Calculated properties

formula; space group; system; method; remark; volume [Å³ per atom]; measured
Ta2IrNi8; C2/m; -; r2SCAN; -; 12.0; -
Ba4 O12 Ru3 Ti1; R-3m; -; r2SCAN; -; 13.5; -
Fe1 Hf5; C2/m; uniaxially strained by +1.5% along [001]; PBEsol; -; 19.4; -
Ge3 O12 Si1 Zn4; Cm; biaxial ε∥ = +3%, (010) plane; HSE06; -; 14.7; -
Zn2SiSe4; Fd-3m; -; LDA; -; 20.2; -
Ir7 Zr1; Fm-3m; uniaxially strained by +2% along [110]; GFN1-xTB (tight binding); -; 16.6; -
Mg4ZnS5; R3m; +0.75% uniaxial strain along [11-20]; r2SCAN; -; 22.0; -
Ti3RuRh2; P4/mmm; -; LDA; -; 14.0; -
Co1 Mn3 Sn2 V2; R3m; -; HSE12s; -; 12.9; -
Ca1 H4 K2; I4/mmm; -; MS-B86bl; -; 21.1; -
Ag1 Ge1 Li1 Te4 Zn1; I-4; -; PBEsol; -; 29.1; -
3R-CuAlO2; -; uniaxially strained by -2% along [0001]; PBEsol; -; 9.9; unstrained CuAlO2 (R-3m): volume = 10.04 Å³/atom (diffraction)
Ba3SrZn3Cl14; P31m; -; PBEsol; -; 24.9; -
fcc Ar; Fm-3m; -; LDA; -; 29.7; -
BaLa2Se3; P-3m1; -; LDA+U; -; 28.8; -
Si2 Sn1; P6/mmm; -; optB86b-vdW; -; 20.3; -
Sc2InS; R-3m; -3% uniaxial strain along [1-100]; r2SCAN; -; 20.6; -
HgTe; Pnma; -; r²SCAN+D3(BJ); -; 33.3; HgTe (F-43m): volume = 33.50 Å³/atom (diffraction)
stannite-type Cu2HgSiTe4; -; uniaxially strained by -1% along [100]; PBEsol; -; 27.3; -
Ga1 In1 Mg1 O4; R3m; biaxial ε∥ = -1.6%, (0001) plane; LDA; -; 11.2; -
As3 Ga1 In7 Sb5; P3m1; at 2 GPa; PBEsol; -; 30.3; -
As2 N2 Nb3 Ta1; Cm; -; PET-MAD-S 1.6 (machine-learned potential); -; 14.0; -
Zr5Ni2Pt; P-4m2; -; SevenNet-0 (machine-learned potential); -; 18.3; -
Co2 Ni1 O6 Rb4; P-1; -; PBE+U; -; 19.2; -
Mg1 S4 Te2 Zn5; R3; -; PET-OMat-S (machine-learned potential); -; 23.7; -
CeAgCd2; Pm-3m; -; PBEsol; -; 22.3; -
Ga6P2AsSb3; P3m1; -; PBEsol; -; 24.7; -
B1 C1 Fe1 Hf1; P4/nmm; biaxial ε∥ = +4.5%, (001) plane; PBEsol; not the ground state; 11.0; -
Hg3 Mg2 Te7 Zn2; R3m; biaxial ε∥ = -0.75%, (10-10) plane; r2SCAN; -; 32.7; -
hexagonal Mn3Ge; -; uniaxially strained by +0.75% along [0001]; MACE-MPA-0 (machine-learned potential); -; 11.9; -
C5H5BrNO4Re; P-1; at 1 GPa; rVV10; -; 11.6; C5H5BrNO4Re (P-1) at ambient pressure: volume = 12.58 Å³/atom (293 K, diffraction)
H6 Li1 Na2 Rh1; P-3m1; -; PBEsol; -; 11.4; -